Simulation summary

Within r2SCAN+SOC, CaAuSi$_3$ (I4mm, tetragonal) (at the lattice parameters of CaCuSi$_3$) is found to have a theoretical band gap of 0.00 eV.
LiSbSe$_2$ (R$\bar{3}$m, rhombohedral) was studied in MS0, where its volume equals 22.9 Å³/atom.
Within r²SCAN, V$_6$C$_3$N (R3, rhombohedral) is found to have a density of states within about 0.2 eV of the Fermi level of 0.634 states/eV per atom.
Pd$_3$Rh (Pm$\bar{3}$m, cubic) was studied in PBEsol+SOC, where its volume equals 14.2 Å³/atom.
potassium tin tribromide (KSnBr$_3$) (R3c, rhombohedral) was studied in vdW-DF-cx, where its elastic Debye temperature equals 102.8 K.
Within DD-PBE0, Rb2AsF5 (I4mm) is found to have a theoretical smallest direct gap of 9.311 eV.
B2 AuMg (under biaxial strain of +1.5% in the (001) plane) was studied in HSE (remark: doubtful: the k-mesh, or the interpolation on it, may be too coarse), where its volume equals 18.0 Å³/atom. In the lab, unstrained AuMg (Pm-3m) shows a volume of 17.48 Å³/atom (diffraction).
Mo$_3$WO$_{12}$ (P1, triclinic) was studied in GGA-PBEsol, where its volume equals 13.5 Å³/atom.
MnGaSi (I4/mmm, tetragonal) (under biaxial strain of -2% in the (001) plane) was studied in r²SCAN (remark: without LO-TO splitting), where its highest zone-center phonon frequency equals 489 cm-1.
SrAg$_5$ (F$\bar{4}$3m, cubic) was studied in GGA-PBEsol, where its theoretical band gap equals 0.00 eV.
Within r2SCAN+rVV10, caesium nitrate (CsNO$_3$) (Pmmn, orthorhombic) is found to have a theoretical smallest direct gap of 3.712 eV.
Within GGA-PBEsol, Zr$_7$TiC$_2$N$_2$ (Imm2, orthorhombic) is found to have a formation energy of -1.00 eV/atom.